Computed values

crystal; space group; theory; remark; formation energy [eV atom⁻¹]; experimental value
CuPt2Ta; Pmmm, #47; SCAN; doubtful: it includes the strain energy of another functional's geometry; -0.6; -
WHfK2O6; Fm-3m, #225; HSE06; -; -2.6; -
Cu4Pt5; I4/mmm, #139; r2SCAN+rVV10+SOC; -; -0.1; -
RbCsTe; F-43m, #216; HSE06; -; -1.1; -
alpha-MgCl2; R-3m, #166; PET-MAD-S 1.6+D3(BJ) (machine-learned potential); -; -2.2; formation enthalpy = -641.7 kJ/mol (298 K, reviewed thermochemical data)
Zn3BeSe3Te; R3m, #160; mBEEF; doubtful: it includes the strain energy of another functional's geometry; -0.6; -
Cd4SeTe3; P-4m2, #115; PET-MAD-S 1.6 (machine-learned potential); -; -0.6; -
SnCuAu2; R3m, #160; r2SCAN; -; 0.0; -
chalcopyrite SnMgAs2; -; HSE06; -; -0.4; -
ZnPb4SSe4; R3m, #160; PBEsol; -; -0.4; -
Hf2PtSe6; P-3m1; HSE06+D3(BJ); -; -1.2; -
LiBaBi; P63/mmc; r2SCAN; -; -1.0; -
Sc3Ca; P-6m2, #187; PBEsol; -; 0.1; -
Ru2CaGeP; I4mm, #107; LDA; -; -0.8; -
FeHfS2; P-31m, #162; PET-OMat-S (machine-learned potential); not the ground state; -0.8; -
Ga5P3Sb2; R3m, #160; MS0; -; -0.2; -
YInSbAsO8; I-4m2; MACE-MPA-0 (machine-learned potential); -; -2.0; -
PbSn4O9; C2; r2SCAN+rVV10; -; -1.7; -
ScYRb2Se4; P2/m, #10; r2SCAN; -; -1.9; -
Ca2SrNa3AsSb2; Amm2, #38; PET-OMat-S (machine-learned potential); -; -0.8; -
SnLi2K2Te4; Fmm2, #42; r2SCAN+D3(BJ)-ATM; doubtful: it includes the strain energy of another functional's geometry; -1.0; -
Ag2Si; R-3m, #166; PBEsol; -; 0.1; -
NbTa3As4Se4; Pm, #6; HSE06; -; -0.5; -
SnCs2Sb2; Ibam, #72; mBEEF; -; -0.5; -
Ga2Cu3Ag; P3m1, #156; HSE06; doubtful: it includes the strain energy of another functional's geometry; 0.0; -
Au4GaAl3; P4/mmm; HSE06; doubtful: it includes the strain energy of another functional's geometry; -0.2; -
AlCuPtIr; Pmmm, #47; SCAN; doubtful: it includes the strain energy of another functional's geometry; -0.6; -
Ni2ZnSb; Fm-3m, #225; PBEsol; -; -0.1; -
Sn3SiGe4; R3m, #160; HSE06; -; 0.1; -
CsH2P; Cm, #8; r2SCAN+D3(BJ); -; -0.4; -
Ba2Zn2SiSn; P-6m2, #187; HSE06; -; -0.5; -
GaAu2Sr; R-3m, #166; PBEsol; -; -0.6; -